Computed values

HSE06 predicts that Ba2CuAgBi2 (P-6m2) has a volume of 32.5 A^3/atom. r²SCAN predicts that W2BeB2 (P4/mbm) has a volume of 10.0 A^3/atom. r²SCAN gives TlCu3Ga4O12 (C2/m) a volume of 11.5 A^3/atom. r2SCAN+U gives CoSO4 (I-4) a volume of 15.3 A^3/atom. In experiments on CoSO4 (Pnma), the volume is 11.45 Å³/atom (diffraction). r²SCAN predicts that Zr4NbSiB2 (I4/mcm) has a volume of 16.5 A^3/atom. r²SCAN predicts that NaSr3TaO6 (R-3c) has a volume of 14.6 A^3/atom. r²SCAN predicts that Li3Ni4CrO8 (C2/m) has a volume of 8.6 A^3/atom. r2SCAN+U gives CoTiNbO6 (R3) (spin-paired calculation) a volume of 11.0 A^3/atom. r²SCAN gives LaNi2Al3 (Cmcm) a volume of 16.8 A^3/atom. In the lab, it shows a volume of 17.06 Å³/atom (diffraction). r2SCAN+rVV10 gives AgSbCl6 (R-3) a volume of 24.8 A^3/atom. r2SCAN+rVV10 predicts that Cs2NaGdCl6 (Fm-3m) has a volume of 30.6 A^3/atom. GGA-PBE gives Li3Ge (Fm-3m) a volume of 15.1 A^3/atom. r²SCAN gives NaIr4Ga2 (P42/mnm) a volume of 16.3 A^3/atom. r2SCAN+rVV10 gives RbSc2SbSe5 (P21/m) a volume of 27.4 A^3/atom. HSE06 predicts that FeCr4VS8 (P2/m) has a volume of 17.1 A^3/atom. r²SCAN predicts that Li10Ge5IrO18 (C2) has a volume of 9.0 A^3/atom. r²SCAN gives MgTi2Sn (P42/mmc) a volume of 18.8 A^3/atom. r²SCAN predicts that Hf6NiTe2 (P-62m) has a volume of 20.4 A^3/atom. r2SCAN+rVV10 gives MoO2F (Cmcm) a volume of 12.6 A^3/atom. r²SCAN predicts that SiAsH (R3) has a volume of 18.6 A^3/atom. r2SCAN+rVV10 gives BiOI (I4/mmm) a volume of 27.2 A^3/atom. When BiOI (P4/nmm) is measured, the volume is 24.34 Å³/atom (295 K, diffraction). r2SCAN+rVV10 gives Cs2RbYbCl5 (P4/mmm) a volume of 36.1 A^3/atom. GGA-PBE gives Bi2SnO2F4 (Cmcm) a volume of 16.9 A^3/atom. r²SCAN gives Yb2ZrS4 (C2/m) a volume of 23.0 A^3/atom.